compound; symmetry; system; theory; remark; result; lab value
hexagonal BaSi2 (10-11); P6/mmm, hexagonal; thickness t = 14.5 Å; HSE06; doubtful: it includes the strain energy of another functional's geometry; surface energy per unit area 0.29 J/m2; -
triclinic Mg2VI6; P-1, triclinic; Cl replacing I (Cl_I) (next to 3 Mg), substitution level 1/24; LDA; -; "cell spin magnetic moment 12 Bohr magnetons; maximum spin magnetic moment on a single atom 2.789 Bohr magnetons"; -
Y2Pt2Pd4B; I4/mmm; neutral B vacancy, 36-atom cell, from the pure elements; HSE06; doubtful: it includes the strain energy of another functional's geometry; energy of formation -0.14 eV; -
WMoCu2Al8; P312; neutral Cu vacancy (next to 9 Al and 3 Mo), 36-atom cell; HSE12s+SOC; -; average DOS within approximately ±0.4 eV of the Fermi level 0.431 states/eV per atom; -
β-KBH4 (100); -; thickness t = 9.3 Å; HISS; doubtful: it includes the strain energy of another functional's geometry; surface energy per unit area 0.22 J/m2; -
Nb4InGaB2; P-6m2; Zn substituting for Ga, 1 in 4; HSE06; -; average DOS within approximately ±0.4 eV of the Fermi level 0.235 states/eV per atom; -
orthorhombic Fe3Ni5; Cmmm, orthorhombic; -; PBEsol; -; "a 7.004 angstrom; b-axis lattice constant 7.021 angstrom; c 3.484 angstrom"; -
hexagonal VPdS2; P-6m2, hexagonal; -; HSE06; -; calculated energy gap 0.00 eV; -
monoclinic Na3Li2RuO4; C2, monoclinic; -; HSE06; -; magnetic moment 0.30 μB/atom; -
Au6In2Sn; C2/m; -; HSE06; -; average DOS within approximately ±0.4 eV of the Fermi level 0.289 states/eV per atom; -
monoclinic Rb2VSe5; C2, monoclinic; -; HISS; not the ground state; magnetic moment 0.12 μB/atom; -
beta-TeI; -; -; r²SCAN+D3(BJ); -; "a 15.70 angstrom; b-axis lattice constant 4.207 angstrom; c 12.24 angstrom; mass per unit volume 5.391 g/cm^3; ⟨dNN⟩ 2.899 angstrom; β (conventional cell) 129.1 degrees"; a = 15.383, b = 4.182, c = 11.999 Å (crystal structure determination, on the paper's own axes), density 5.56 g/cm³ (β, single crystal, X-ray density, X-ray diffraction)
Ta2WAl; P4/mmm; neutral Ta-on-Al antisite, 32-atom cell, from the pure elements; PET-MAD-S 1.6 (machine-learned potential); -; energy of formation 0.21 eV; -
trigonal CdZn5Te6; P3m1, trigonal; neutral interstitial Zn (Zn_i), 36-atom cell, μi = μi(pure element); PET-OMat-S (machine-learned potential); -; energy of formation 1.64 eV; -
AuBiOSe; Cmme; -; r2SCAN; -; volume 19.7 Å^3/atom; -
La3Pt2NiIn3; P31m; neutral In vacancy, 27-atom cell, from the pure elements; SevenNet-l3i5 (machine-learned potential); -; energy of formation 1.36 eV; -
orthorhombic SrAu2SnS4 (010); I222, orthorhombic; thickness t = 15.2 Å; HSE06; -; CBM depth below vacuum 3.88 eV; -
monoclinic ScInSi2O7; C2, monoclinic; -; PBEsol; -; calculated energy gap 3.59 eV; -
AgCuHgGeS4; I-4; -; HISS; -; "calculated max. energy gap near EF 1.701 eV; calculated energy gap between occupied and unoccupied states 1.701 eV"; -
monoclinic Hf3ZrS4Te4; Pm, monoclinic; sheet, 1L nanosheet; rev-vdW-DF2; -; work function 5.11 eV; -
orthorhombic CoNi4Al3; Cmmm, orthorhombic; -; EAM (force field); doubtful: it relaxed to a cell whose proportions differ from the given one's by over 8%; "Hill shear modulus 68.93 GPa; Hill Young's modulus EH 184.1 GPa; highest zone-center phonon frequency of the computed cell 397.9 cm^-1; ΔH_mix relative to Co5Al3 (Cmmm) and Ni5Al3 (Cmmm) -20.58 meV per atom; Poisson's ratio (Voigt–Reuss–Hill average) 0.335; polycrystalline longitudinal elastic wave velocity vl 6.441 km s⁻¹"; -
monoclinic HfTiSe3Te; Pm, monoclinic; sheet, thickness of 2 layers; LDA; -; average DOS within approximately ±0.2 eV of the Fermi level 0.255 states/eV per atom; -
tetragonal CdSiP2; I-42d, tetragonal; vanadium replacing Cd, substitution level 1/10; r²SCAN+rVV10; -; substitution energy 0.51 eV; -
trigonal Ga3Al3P5Sb; P3m1, trigonal; Si replacing Al (Si_Al) (site 1 of 3), substitution level 1/9; PBEsol; -; average DOS within approximately ±0.4 eV of the Fermi level 0.169 states/eV per atom; -